Within HSE06, AgCdICl2 (No. 8) is found to have a computed band gap of 2.52 eV.
BaCa2S3 (No. 164) was studied in PBE0, where its computed band gap equals 3.73 eV.
RuCu4Al3 (No. 156) was studied in HSE06, where its computed band gap equals 0.00 eV.
Within r²SCAN, kesterite-type Cu2ZnGeTe4 (+2% uniaxial strain along [100]) is found to have a computed band gap of 0.00 eV.
V6Zn2C (I4/mmm) was studied in r²SCAN, where its computed band gap equals 0.00 eV.
Ca2MgTe3 (No. 164) was studied in r2SCAN+D4, where its computed band gap equals 2.05 eV.
Within GLLB-SC, Rb2PdAsP (No. 11) (+2.4% biaxial strain in the (001) plane) is found to have a computed band gap of 2.13 eV.
Within LDA (VWN), Sc2GeSb2Te7 (No. 164) is found to have a computed band gap of 0.28 eV.
B2AsN (P-4m2) (at 4 GPa) was studied in PBEsol, where its computed band gap equals 0.00 eV.
Within r2SCAN+D3(BJ), BeHg4Se5 (I-4) (remark: doubtful: the gap is so narrow that the bands may be crossed or inverted) is found to have a computed band gap of 0.12 eV.
GePb4C4Sn (No. 82) was studied in PBEsol, where its computed band gap equals 0.00 eV.
InFBrI (No. 160) was studied in DD-PBE0, where its computed band gap equals 1.96 eV.
Within HSE06, HfMoSi (No. 189) is found to have a computed band gap of 0.00 eV.
ScAlPAs (Cm) was studied in BLYP, where its computed band gap equals 1.37 eV.
BaSnBiTaO6 (No. 8) was studied in HSE06, where its computed band gap equals 3.34 eV.
NaInSe2 (No. 122) was studied in vdW-DF-cx, where its computed band gap equals 1.56 eV.
Ta3Te2 (No. 139) was studied in rVV10, where its computed band gap equals 0.00 eV.
SrCu2Al9 (P6/mmm) was studied in HSE06, where its computed band gap equals 0.00 eV.
CsNa2RhCl6 (R-3) (at 6 GPa) was studied in HSE06, where its computed band gap equals 3.65 eV.
TiNb2Ru3 (No. 123) was studied in HSEsol, where its computed band gap equals 0.00 eV.
MgPbSn4Se6 (P2/m) (+2.4% shear strain between [001] and [010]) was studied in r²SCAN, where its computed band gap equals 0.00 eV.
CdPb3Se2STe (Cm) (on the lattice of CdHg3Se2STe) was studied in PBEsol, where its computed band gap equals 0.45 eV.
CuWSe4 (No. 13) was studied in LDA, where its computed band gap equals 0.00 eV.
Within WC, GaY2ScN4 (No. 8) is found to have a computed band gap of 0.72 eV.
Within PBEsol, In2Ga5N7 (No. 119) is found to have a computed band gap of 0.73 eV.
GaGe3C3N (No. 6) (on the lattice of GaSi3C3N) was studied in B3PW91, where its computed band gap equals 3.59 eV.
Ag2MgGeTe4 (I-42m) (on the lattice of K2MgGeTe4) was studied in HSE06, where its computed band gap equals 0.39 eV.
Within r²SCAN, Sr5MgS6 (No. 12) (+2.4% uniaxial strain along [010]) is found to have a computed band gap of 2.95 eV.
Within HSE06, Ti3PtN (No. 47) is found to have a computed band gap of 0.00 eV.
Within HSE03, Mo2GaC (No. 187) is found to have a computed band gap of 0.00 eV. Experimentally, Mo2GaC (P63/mmc) has a band gap of 0 eV (a metal, no gap).
Within HSE06, PtRhB2 (No. 22) is found to have a computed band gap of 0.00 eV.
Li2HgGeS2Te2 (No. 5) was studied in optPBE-vdW, where its computed band gap equals 0.81 eV.